Simulation summary

In the lab, CoCl2 (R-3m) shows a volume of 21.09 Å³/atom (diffraction). We ran PBE+D3 on CdCl2-type cobalt chloride (space group R-3m) (remark: D3 may have made this false) and found that its V/N is 20.3 A^3/atom.
When Rb2TeI6 (space group Fm-3m) is calculated with HSE06, the V/N is 46.2 A^3/atom.
In experiments on ZrI3 (P63/mcm), the volume is 37.78 Å³/atom (diffraction). We ran PET-MAD (a learned potential that was trained on r2SCAN), at its own relaxed structure and not DFT's on ZrI3 (space group Pmmn) and found that its V/N is 40.6 A^3/atom.
We ran B3LYP on Hg3AsS4Br (space group P63mc) (remark: it relaxed far from the starting structure) and found that its V/N is 31.1 A^3/atom.
We ran RPBE on BaV2O6·H2O (space group P212121) (remark: it relaxed far from the starting structure) and found that its V/N is 16.1 A^3/atom.
When TiN (Fm-3m) is measured, the volume is 9.51 Å³/atom (diffraction). We ran PET-MAD (a learned potential that was trained on r2SCAN), at its own relaxed structure and not DFT's on osbornite (titanium nitride) and found that its V/N is 9.5 A^3/atom.
Measurements on HoAu2 (I4/mmm) find a volume of 20.15 Å³/atom (diffraction). We ran r2SCAN on HoAu2 (space group I4/mmm) and found that its V/N is 20.5 A^3/atom.
Experiment gives KZn4(BO3)3 (P2/c) a volume of 12.70 Å³/atom (diffraction). We ran r2SCAN0 on KZn4(BO3)3 (space group P2/c) and found that its V/N is 12.6 A^3/atom.
We ran r2SCANh on zirconium tin carbide MAX phase (space group P63/mmc) and found that its V/N is 18.0 A^3/atom.
When NiWO4 (P2/c) is measured, the volume is 10.65 Å³/atom (diffraction). When wolframite-type nickel tungstate is calculated with rev-vdW-DF2, the V/N is 10.6 A^3/atom.
We ran r2SCAN0 on EuCdGeSe4 (space group Ama2) and found that its V/N is 27.8 A^3/atom.
Measurements on LuPd3 (Pm-3m) find a volume of 16.35 Å³/atom (diffraction). When LuPd3 (space group Pm-3m) is calculated with PBE+D3, the V/N is 16.4 A^3/atom.
When Cs3Bi2Br9 (P-3m1) is measured, the volume is 38.79 Å³/atom (diffraction). When trigonal cesium bismuth bromide is calculated with r2SCAN-L, the V/N is 39.2 A^3/atom.
In the lab, Y3Al5O12 (Ia-3d) shows a volume of 10.83 Å³/atom (diffraction). We ran r2SCAN on YAG (YAG) and found that its V/N is 10.8 A^3/atom.
When CrB-type scandium monosilicide (space group Cmcm) is calculated with HSE06, the V/N is 18.0 A^3/atom.
When Bi2ZnB2O7 (Pba2) is measured, the volume is 12.13 Å³/atom (293 K, diffraction). We ran HSEsol on Bi2ZnB2O7 (space group Pba2) and found that its V/N is 11.9 A^3/atom.
In experiments on Li2MoO3(TeO3) (P21/c), the volume is 12.17 Å³/atom (293 K, diffraction). We ran PBEsol on Li2MoO3(TeO3) (space group P21/c) and found that its V/N is 12.0 A^3/atom.
Experimentally, CeSi (Pnma) has a volume of 24.42 Å³/atom (diffraction). When cerium monosilicide (CeSi) (space group Pnma) is calculated with PBE+D3, the V/N is 22.3 A^3/atom.
In the lab, WSi2 (I4/mmm) shows a volume of 13.48 Å³/atom (diffraction). We ran SCAN on tetragonal WSi2 (space group I4/mmm) and found that its V/N is 13.3 A^3/atom.
In experiments on Ni4B3 (Pnma), the volume is 8.36 Å³/atom (diffraction). When orthorhombic Ni4B3 is calculated with r2SCAN, the V/N is 8.2 A^3/atom.
As measured, Zn3As2 (P42/nmc) has a volume of 20.33 Å³/atom (diffraction). We ran AM05 on zinc arsenide (Zn3As2) (space group P42/nmc) and found that its V/N is 20.0 A^3/atom.
Experimentally, ReB2 (P63/mmc) has a volume of 9.08 Å³/atom (diffraction). When hexagonal rhenium diboride is calculated with MS2, the V/N is 9.0 A^3/atom.
As measured, Cs2CrO4 (Pnma) has a volume of 20.71 Å³/atom (diffraction). We ran optB86b-vdW on cesium chromate (Cs2CrO4) (space group Pnma) and found that its V/N is 20.9 A^3/atom.
We ran HSE06+D3 on Mo5Ge3 (space group P63/mcm) and found that its V/N is 14.5 A^3/atom.
Experimentally, Mn5Si3 (P63/mcm) has a volume of 12.44 Å³/atom (diffraction). When hexagonal Mn5Si3 is calculated with HSE06+D3, the V/N is 12.8 A^3/atom.
When MoO2 (P21/c) is measured, the volume is 10.96 Å³/atom (diffraction). We ran r2SCAN+D4 on distorted rutile molybdenum dioxide and found that its V/N is 10.9 A^3/atom.
In the lab, CaH2 (Pnma) shows a volume of 12.23 Å³/atom (293 K, diffraction). When cotunnite-type calcium hydride (space group Pnma) is calculated with PBE, the V/N is 11.9 A^3/atom.
Experiment gives Cr3Ga (Pm-3n) a volume of 12.58 Å³/atom (diffraction). When A15 Cr3Ga is calculated with vdW-DF3-opt2, the V/N is 11.8 A^3/atom.
In experiments on CuGaO2 (R-3m), the volume is 11.32 Å³/atom (diffraction). We ran PBE on 3R-copper gallium oxide and found that its V/N is 11.4 A^3/atom.
As measured, TaSi2 (P6422) has a volume of 14.47 Å³/atom (diffraction). We ran RPBE on C40 tantalum disilicide and found that its V/N is 14.9 A^3/atom.
In the lab, Bi2MnTe4 (R-3m) shows a volume of 31.69 Å³/atom (diffraction). We ran MS2 on manganese bismuth telluride (Bi2MnTe4) (space group R-3m) and found that its V/N is 31.2 A^3/atom.
We ran r2SCAN0 on Li3Al2 (space group R-3m) and found that its V/N is 16.1 A^3/atom.